1. Sc₂V₃Rh (space group R3̄m, No. 166): HSE06 hybrid DFT theoretical band gap 0.0 eV
2. BTe3O3F15 (space group P63/m): evGW0@r2SCAN theoretical band gap 9.7 eV
3. W₄Ru₅Ag (space group C2/m, No. 12): HSE06 hybrid DFT theoretical band gap 0.0 eV
4. Ga5AlAs2Sb4 (space group C2), on the lattice of Ga5AlP2Sb4: r2SCAN meta-GGA theoretical band gap 0.9 eV
5. CaNbVO₆ (space group P1̄, No. 2), ordered P1̄ structure with 67% unlike-atom pairs: PBEsol+U theoretical band gap 2.9 eV
6. ScZr₄TiSi₄ (space group P4/m, No. 83): HSE06 hybrid DFT theoretical band gap 0.0 eV
7. Mn3Fe3Co2Ni4 (space group P2/m): DFT (PBEsol) theoretical band gap 0.0 eV
8. Hf2ZrSnO8 (space group P-42m): mBEEF theoretical band gap 4.2 eV
9. Ag2TcF6 (space group P-3m1), on the lattice of Na2TcF6: r2SCAN meta-GGA theoretical band gap 0.0 eV
10. Mg₄La₂AuAg (space group Amm2, No. 38), (010) biaxial strain, ε = +3.6%: HSE06 hybrid DFT theoretical band gap 0.0 eV
11. C40 tantalum disilicide, (0001) biaxial strain, ε = +0.75%: r2SCAN meta-GGA theoretical band gap 0.0 eV [lab value: unstrained TaSi2 (P6422): band gap 0 eV (a metal, no gap)]
12. FeCr2S4 (space group Fd-3m), -0.5% uniaxial strain along [001]: DFT (PBEsol) theoretical band gap 0.0 eV